| Crystal | Space group | System | Theory | Remark | Result | measured |
|---|---|---|---|---|---|---|
| rhombohedral Li2TaNbO6 | R-3 | ε_biax = +3% in the (0001) plane | MACE-MPA-0 (machine-learned potential) | - | ΔE vs. the undeformed cell 14.43 meV per atom; mean in-plane stress σ∥ (positive = tensile) 6.641 GPa | - |
| beta-InSe | P63/mmc | +0.8% biaxial strain in the (0001) plane | DFT-LDA | without LO-TO splitting | highest Γ-point phonon frequency 226 cm⁻¹ | unstrained InSe (P63/mmc): highest zone-centre phonon = 227 cm⁻¹ (micro-Raman at room temperature) |
| tetragonal HfZrO4 | P-4m2 | shear strain of +4.5% between the [001] and [110] directions | DFT (PBEsol) | - | frequency of the lowest Γ-point optical mode (negative values denote imaginary frequencies) 104.3 cm⁻¹ | - |
| tetragonal TiWCr2C2 | P4mm | [110] axis strained uniaxially by +1.5% | PET-MAD-S 1.6 (machine-learned potential) | - | cell volume per atom 10.9 Å³ per atom | - |
| tetragonal LaBiAl2O6 | P42/mcm | at p = 16 GPa | rev-vdW-DF2 | doubtful: the pseudopotential, basis or grid may have caused an error | calculated electronic band gap 3.02 eV | - |
| trigonal RhCo6Ni5 | P3m1 | - | MACE-MPA-0 (machine-learned potential) | - | cell volume per atom 11.3 Å³ per atom | - |
| tetragonal Cu2PbGeS4 | I-4 | ε_biax = +1.2% in the (001) plane | WC | - | hole eff. mass (directional harmonic avg.) 0.790 m₀ | - |
| hexagonal GeSiO4 | P63mc | - | MS2 | doubtful: it includes the strain energy of another functional's geometry | formation energy -2.19 eV/atom | - |
| HfZrS3Se | P3m1 | - | GW (G0W0 from PBE) | - | calculated electronic band gap 1.02 eV | - |
| HfZr3O8 | P-4m2 | - | GLLB-SC | - | effective mass of electrons 1.12 m₀ | - |
| tetragonal CsRbPdHgI6 | I-4m2 | - | r2SCAN+D3(BJ)-ATM | - | calculated electronic band gap 1.16 eV | - |
| rhombohedral In8P5As2Sb | R3m | - | PBE+D3(BJ) | doubtful: it includes the strain energy of another functional's geometry | formation energy -0.14 eV/atom | - |
| monoclinic BaHgPb | C2/m | - | DFT (PBE) | - | cell volume per atom 34.8 Å³ per atom | - |
| monoclinic SnGe | P2/c | - | GFN1-xTB (tight binding) | - | cell volume per atom 20.3 Å³ per atom | - |
| trigonal AlB3N2P2 | P3m1 | ε_biax = +1.2% in the (0001) plane | PBE+D3(BJ) | doubtful | ΔE vs. the undeformed cell 5.874 meV per atom | - |
| rock-salt SnS | - | - | r2SCAN meta-GGA | - | cell volume per atom 24.4 Å³ per atom | volume = 24.39 Å³/atom (diffraction) |